Simulation summary

Formula, Symmetry, Case, lab value, Theory, Result
NiAu6Nb, "P4/mmm, No. 123", -, -, DFT-PBEsol, spin polarisation near the Fermi level 6.57 %
elpasolite YNaCs2Br6, -, +1.6% (001) biaxial strain, unstrained YNaCs2Br6 (Fm-3m): volume 36.12 Å³/atom (diffraction), DFT-PBEsol, volume 36 Å³/atom